Calculated properties

γ-TiH in P42/mmc; r2SCAN; ρ$_{calc}$ 4.10 g/cm³; decomposition energy (negative if stable) -9 meV/atom; cohesive energy (E$_{coh}$) 3.92 eV/atom; electronic density of states at the Fermi level N(E$_{F}$) 0.44 per eV per atom
V$_{6}$Ni$_{16}$Si$_{7}$ G-phase; r2SCAN; ρ$_{calc}$ 7.20 g/cm³; decomposition energy (negative if stable) -19 meV/atom; cohesive energy (E$_{coh}$) 5.16 eV/atom; electronic density of states at the Fermi level N(E$_{F}$) 0.64 per eV per atom
Ca$_{2}$Fe$_{7}$O$_{11}$ in C2/m; r2SCAN+U; formation enthalpy -1.96 eV/atom
SrSe$_{3}$ in Aea2; QSGW; QSGW direct band gap 2.01 eV
CaMoN$_{2}$ in P6$_{3}$/mmc; r2SCAN; calculated band gap 0.15 eV
FeCo$_{6}$Ga$_{5}$ in Cmmm; r2SCAN; shear elastic modulus 95 GPa; E-modulus 243 GPa
ZrAuIn in F-43m; r2SCAN (remark: without LO-TO splitting); highest phonon wavenumber at q = 0 (without LO–TO splitting) 175 1/cm
YRhGa$_{3}$Ge in Cmcm; r2SCAN; shear elastic modulus 45 GPa; E-modulus 118 GPa
Hg3GeO4 in P1; r2SCAN+rVV10; largest longitudinal-mode acousto-optic figure of merit 334.72 10⁻¹⁵ s³/kg; maximum n⁷p²/(ρv) for Brillouin scattering 1902.1 10⁻⁹ m² s/kg; mean refractive index change per unit pressure 58.19 10⁻³ per GPa
Sc$_{3}$BO$_{6}$ in Cmc2$_{1}$; r2SCAN; total magnetic moment per atom 0.00 μ_B/atom
dicalcium stannate (Ca$_{2}$SnO$_{4}$) in Pbam; r2SCAN; cell volume per atom 13.0 Å³ per atom; vs experimental value: volume = 13.02 Å³/atom (diffraction)
ordered Sn$_{0.25}$Ge$_{0.5}$Si$_{0.25}$ in I$\bar{4}$2d; r2SCAN; bulk elastic modulus 68 GPa